LDA gives Cd4SSe2Te [Pm] (remark: doubtful: it includes the strain energy of another functional's geometry) a formation energy per atom of -0.49 eV per atom.

PBEsol predicts that Ba2TiTaO6 [P4/mmm] has an elastic stiffness coefficient c33 of 318.3 GPa and an elastic stiffness coefficient c44 of 104.0 GPa.

PBE+D3(BJ) gives P2Se3 [R-3m] a theoretical density of 4.930 g/cm³, a mean nearest-neighbour (NN) spacing of 2.547 Å, an a-axis length of 3.610 Å, a unit-cell edge length c of 26.76 Å and an average P-site bond length (6 nearest neighbors) of 2.586 Å.

PBE predicts that SrAg4Sb2 [R-3m] has a volume per atom of 24.0 Å³ per atom. Experimentally, it has a volume of 23.19 Å³/atom (295 K, diffraction).

PET-OMAD-S (machine-learned potential) gives BaInP [I41md] a volume per atom of 28.8 Å³ per atom.

HSEsol predicts that RuNbO4 [Cmmm] (uniaxially strained by +1.6% along [100]) has a maximum site-projected spin moment of 0.740 μ_B.

PBE+D3(BJ) gives ScAl2BN4 [Amm2] a volume per atom of 13.4 Å³ per atom.

PET-OMat-S (machine-learned potential) predicts that Mn2FeTe3 [R32] has a volume per atom of 21.6 Å³ per atom.

PBE predicts that MnPdPtCo [P4mm] has a volume per atom of 13.9 Å³ per atom.

PBE gives rock-salt SnS [Fm-3m] (on the lattice of PbS) an isotropic shear modulus μ (Hill approximation) of 27.65 GPa, a Young's modulus E in the Hill approximation of 66.67 GPa, an elastic stiffness coefficient c11 of 90.11 GPa, an elastic stiffness coefficient c12 of 11.56 GPa, an elastic stiffness coefficient c44 of 21.80 GPa and a Voigt-Reuss-Hill Poisson ratio ν_VRH of 0.206. As measured, SnS (Pnma) has a shear modulus of 23.1 GPa (at room temperature, from the speeds of sound, on a sintered polycrystal). As measured, unstrained SnS (Pnma) has a Young's modulus of 39.6 GPa (ultrasonic pulse echo) and a Poisson's ratio of 0.37 (ultrasonic pulse echo).

LAK gives fluorite-type CrO2 [Fm-3m] a net spin moment of 0.67 μ_B/atom. Measurements on CrO2 (P42/mnm) find a saturation moment per atom of 0.677 μB (0 K).

LAK predicts that NbTi3Si4 [Pmmm] has an average DOS within approximately ±0.2 eV of the Fermi level of 0.567 states/eV per atom.